Simulation summary

1. orthorhombic MnSeO4 in Pnma, No. 62, nitrogen atom occupying an oxygen lattice site (N_O) (2-fold site), 6.25% N doping: HSE06 hybrid DFT (remark: not the ground state) calculated largest eigenvalue gap in the neighborhood of the Fermi level 2.061 eV, calculated E_gap (HOMO-LUMO) 2.061 eV, total magnetic moment per cell 19 Bohr magnetons, maximum local spin moment 4.412 Bohr magnetons
2. CsMo3Te3, (10-10) slab, thickness of about 9 Å, with substitution of the outermost Cs by Rb: HLE17 WF 4.10 eV
3. tetragonal URu2Si2 in I4/mmm, No. 139, (100) surface, d_slab = 8.2 Å: HSE06 hybrid DFT (remark: not the ground state) calculated E_g 0.00 eV [lab value: bulk URu2Si2 (I4/mmm): band gap 0 eV (a metal, no gap)]
4. monoclinic TiCu6Al6 in C2/m, No. 12, lead atom occupying an aluminum lattice site (Pb_Al) (site 2 of 3), 1/12 substitution: r²SCAN+rVV10+SOC density of states N(E) averaged over approximately E_F ± 0.4 eV 0.298 states/eV per atom
5. tetragonal Sc4Ge2O in I4/mmm, No. 139, (100) surface, d_slab = 8.3 Å: DFT (PBEsol) density of states N(E) averaged over approximately E_F ± 0.2 eV 1.036 states/eV per atom
6. orthorhombic LiSb3O4Cl2 in Amm2, No. 38, (110) surface, d_slab = 7.5 Å: TM EA 3.32 eV
7. tetragonal Y2Pt2Sn in P4/mbm, No. 127: HSE06 hybrid DFT density of states N(E) averaged over approximately E_F ± 0.2 eV 0.401 states/eV per atom
8. hexagonal Rh2Sn3 in P6_3/mmc, No. 194, (11-20) surface, d_slab = 8.3 Å: r2SCAN meta-GGA WF 4.52 eV
9. tetragonal K2AgCuF6 in I4/mmm, No. 139, neutral missing fluorine atom (v_F), 30-atom simulation cell: r2SCAN meta-GGA density of states N(E) averaged over approximately E_F ± 0.4 eV 0.317 states/eV per atom
10. cubic Cs2SeCl6 in Fm-3m, No. 225, (110) surface, d_slab = 7.3 Å: DFT (PBEsol) EA 3.89 eV
11. orthorhombic GeS2 in Fdd2, No. 43, (010) surface, d_slab = 15.0 Å: HISS EA 4.17 eV
12. monoclinic Mg3Au2In3Ge in Cm, No. 8: HSE06 hybrid DFT E_form -0.24 eV atom⁻¹
13. triclinic La3Au8Al3 in P-1, No. 2, neutral missing aluminum atom (v_Al) (5-fold site), 28-atom simulation cell: r2SCAN meta-GGA density of states N(E) averaged over approximately E_F ± 0.4 eV 0.507 states/eV per atom
14. monoclinic Y8P3S4 in C2/m, No. 12, neutral hydrogen interstitial (H_i), 30-site supercell, all Δμ = 0 relative to the elemental phases: DFT (PBEsol) defect formation energy -0.63 eV
15. hexagonal RbAuTe in P6_3/mmc, No. 194, (11-20) surface, d_slab = 9.4 Å: HSE06 hybrid DFT calculated smallest direct gap 2.568 eV
16. In6TeS2Se3 in P3m1, P substituting for S (site 1 of 2), 12.5% P: r²SCAN+D3(BJ) a-axis lattice constant 4.042 Å, unit cell dimension c 24.96 Å, average of the 3 shortest interatomic distances from the doping site 2.524 Å, ΔV_atom/V_atom 0.109 %
17. Co6CuAg in Pmm2: DFT (PBEsol) mixing enthalpy with respect to Pmmn Co3Ag and Pmmn Co3Cu 13.78 meV atom⁻¹, Poisson's ratio (Voigt–Reuss–Hill average) 0.326, longitudinal acoustic velocity (polycrystalline average) 5.661 km/s, speed of sound (shear waves, polycrystal) 2.875 km/s, θ_D from the mean sound velocity 426.9 K
18. cubic Pt3Bi2Se2 in I2_13, No. 199, tin atom occupying a platinum lattice site (Sn_Pt), 1/12 substitution: r²SCAN+SOC density of states N(E) averaged over approximately E_F ± 0.4 eV 0.343 states/eV per atom
19. Sc2Zr3N4 in P-3m1: HISS calculated E_g 0.00 eV
20. AuAg4, (001) slab, slab thickness ca. 10 Å, Miller indices {100} in the underlying cubic lattice, Pd substitution at the outermost Ag positions: HSE12+SOC density of states N(E) averaged over approximately E_F ± 0.2 eV 0.273 states/eV per atom
21. cubic CuMnFe4O8 in F-43m, No. 216, neutral antisite manganese on the iron sublattice (Mn_Fe), 28-atom simulation cell: r2SCAN meta-GGA density of states N(E) averaged over approximately E_F ± 0.4 eV 0.408 states/eV per atom, spin polarization around the Fermi energy 46.31 %, total magnetic moment per cell 46.77 Bohr magnetons, maximum local spin moment 4.154 Bohr magnetons
22. LaYRu2Si2 in P4mm, Sr substituting for La, 25% Sr: DFT (PBEsol) density of states N(E) averaged over approximately E_F ± 0.4 eV 0.659 states/eV per atom
23. BaSi2 in P6/mmm, Mg substituting for Si, 1 in 24: DFT (PBEsol) substitution energy E_sub 0.06 eV
24. tetragonal LaAu2ZnGa in I-4m2, No. 119: GAM density of states N(E) averaged over approximately E_F ± 0.4 eV 0.724 states/eV per atom